{"formula": "NiAs-type NbS", "sg": "P63/mmc", "case": "+2% uniaxial strain along [1-100]", "xc": "r²SCAN+SOC", "cell volume per atom [Å^3/atom]": 15.7, "measured": "unstrained NbS (P63/mmc): volume 15.42 Å³/atom (diffraction)"}
{"formula": "TiAl₂Si", "sg": "#139", "xc": "DFT-HSE06", "cell volume per atom [Å^3/atom]": 14.8}
{"formula": "rock-salt LaP", "sg": "Fm-3m", "xc": "PET-OMAD-S (machine-learned potential)", "longitudinal wave velocity of the polycrystalline aggregate [km s⁻¹]": 4.247, "S-wave velocity of the polycrystalline material [km s⁻¹]": 1.961, "Debye temperature from elastic wave velocities [K]": 219.4}
{"formula": "BaCaTe₂", "sg": "#160", "xc": "DFT (LDA)", "cell volume per atom [Å^3/atom]": 35.1}
{"formula": "Zn₂Cd₃HgO₆", "sg": "#1", "xc": "DFT-PBEsol", "S-wave velocity of the polycrystalline material [km s⁻¹]": 1.627, "Debye temperature from elastic wave velocities [K]": 224.7}
{"formula": "NiPt3", "sg": "Pm-3m", "case": "on the lattice of TaPt3", "xc": "r²SCAN+SOC", "magnetization M [μ_B/atom]": 0.47}
{"formula": "Al₅P₃AsSb", "sg": "#160", "xc": "MS1", "harmonic mean of the directional hole effective masses [m_0]": 0.301}
{"formula": "Ga₂PBi", "sg": "#115", "case": "constrained to the Ga₂PSb lattice", "xc": "DFT-HSE06", "calculated band-gap energy [eV]": 0.19}